PET-OMAD-S (machine-learned potential) predicts that MgHgS2 (space group Cm) has an atomic volume of 21.6 Å³/atom.
DFT (PBEsol) predicts that RuNi5Al6 (space group Cmmm) has an atomic volume of 12.0 Å³/atom.
MACE-MPA-0 (machine-learned potential) gives NbPt7 (space group P-1) an atomic volume of 15.9 Å³/atom.
rigid-ion Morse (force field) predicts that Sc2SiO5 (space group I4_1/amd) has an atomic volume of 12.3 Å³/atom.
DFT (PBEsol) gives AlTaO4 (space group P2/c) an atomic volume of 10.1 Å³/atom. Experiment gives AlTaO4 (C2/m) a volume of 11.73 Å³/atom (diffraction).
PET-OMat-S (machine-learned potential) predicts that ScNiCuSn (space group F-43m) has an atomic volume of 15.8 Å³/atom.
r2SCAN meta-GGA predicts that Sr5Bi2O2 (space group P4/mmm) has an atomic volume of 29.1 Å³/atom.
r2SCAN+rVV10 predicts that TiNiSnS3 (space group P21/m) has an atomic volume of 18.5 Å³/atom.
DFT (PBEsol) gives monoclinic In2Ge2O7 an atomic volume of 13.0 Å³/atom. As measured, it has a volume of 12.54 Å³/atom (diffraction).
DFT (PBEsol) predicts that SmRu2Si2 (space group I4/mmm) has an atomic volume of 16.8 Å³/atom.
r2SCAN+rVV10 predicts that Ac4CoCl5 (space group Immm) has an atomic volume of 30.4 Å³/atom.
PET-MAD-S 1.6 (machine-learned potential) predicts that Zr6N5 (space group C2/m) has an atomic volume of 13.3 Å³/atom.
SevenNet-0+D3(BJ) (machine-learned potential) gives Bi2Si2O7 (space group C2/m) an atomic volume of 14.0 Å³/atom.
r2SCAN meta-GGA gives Pd2AuIn2 (space group P4/mbm) an atomic volume of 18.3 Å³/atom.
HSE06 hybrid DFT gives La2Y2PtCu3 (space group Pmm2) an atomic volume of 23.9 Å³/atom.
HISS gives Mg4HfZrPb2 (space group P4/mmm) an atomic volume of 21.7 Å³/atom.